Computed values

[DFT (PBEsol)] LuVS4 (No. 141), [110] axis strained uniaxially by -2%: calculated band-gap energy = 0.51 eV
[GW (G0W0@PBE)] wurtzite CdS (No. 186), (0001) plane strained biaxially by -2.4%: calculated band-gap energy = 1.77 eV [measured: unstrained CdS (wurtzite, P63mc): band gap 2.41 eV (300 K)]
[DFT (PBE)] SrAl2ZrO6 (Imm2), at 3 GPa: calculated band-gap energy = 3.49 eV
[HSE06@PBE] ZnSnO3 (No. 12): calculated band-gap energy = 2.58 eV [measured: ZnSnO3 (R-3): band gap 3.7 eV (powder, optical absorption)]
[DFT (PBEsol)] ordered In0.5Ga0.5S0.5Te0.5 (No. 69), pressurized to 1 GPa: calculated band-gap energy = 0.00 eV
[r2SCAN+D3(BJ)] Sb2O3 (Fd-3m): calculated band-gap energy = 3.40 eV [measured: band gap 4.2 eV (senarmontite)]
[hybrid DFT (HSE06)] Y2Te2Se, sheet: calculated band-gap energy = 1.41 eV
[HSE06@PBE] Cs2PtC2 (No. 164): calculated band-gap energy = 2.04 eV
[DFT (PBE)] MgGa5P4 (No. 160): calculated band-gap energy = 0.00 eV
[PW91] delafossite CuInO2 (No. 166), (11-20) plane strained biaxially by +2.25% (remark: doubtful: the gap is so narrow that the bands may be crossed or inverted): calculated band-gap energy = 0.08 eV
[hybrid DFT (HSE06)] zinc-blende CdSe (F-43m), at 6 GPa: calculated band-gap energy = 1.47 eV [measured: CdSe (sphalerite, F-43m) at ambient pressure: band gap 1.7 eV (300 K, direct)]
[GW (G0W0@PBE)] zinc-blende MgO: calculated band-gap energy = 5.76 eV [measured: MgO (Fm-3m): band gap 7.77 eV]
[RPBE] BaAl2HfO6 (No. 44), in the unit cell of SrAl2HfO6: calculated band-gap energy = 3.91 eV
[GW (G0W0@PBE)] rock-salt NaCl (Fm-3m), +3% uniaxial strain along [111]: calculated band-gap energy = 8.00 eV [measured: unstrained NaCl (Fm-3m): band gap 8.75 eV]
[hybrid DFT (HSE06)] SrTi2SnO6 (No. 155): calculated band-gap energy = 2.26 eV
[WC] HfSiO4 (No. 115): calculated band-gap energy = 2.06 eV [measured: HfSiO4 (amorphous): band gap 6.0 eV]
[HSE06@PBE] HfCl4 (P2/c): calculated band-gap energy = 5.45 eV
[DFT (r2SCAN)] CsCa2Nb3O10 (No. 123): calculated band-gap energy = 2.08 eV [measured: CsCa2Nb3O10 (Pna21): band gap 3.65 eV (powder, diffuse reflectance)]
[DFT (r2SCAN)] In3PAs2 (No. 156): calculated band-gap energy = 0.47 eV [measured: In3PAs2 (alloy, F-43m): band gap 0.7 eV (0 K, transmission edge and photoluminescence)]
[DFT (PBEsol)] β-Ge3N4, [1-100] axis strained by +2.25%, remaining dimensions unchanged: calculated band-gap energy = 1.83 eV
[WC] ordered BaZr0.5Hf0.5O3 (No. 123): calculated band-gap energy = 3.18 eV
[HSE03] Zn2BVO6 (R3): calculated band-gap energy = 3.58 eV
[GLLB-SC] Ge3HfF10 (Pmmm): calculated band-gap energy = 5.10 eV
[DFT (PBE)] ScNbO4 (Cmmm), +3.6% shear strain between [100] and [001]: calculated band-gap energy = 2.04 eV [measured: ScNbO4 (P2/c): optical gap 4.8 eV (from a fit with excitons, not a Tauc plot, at room temperature, by diffuse reflectance, on a powder)]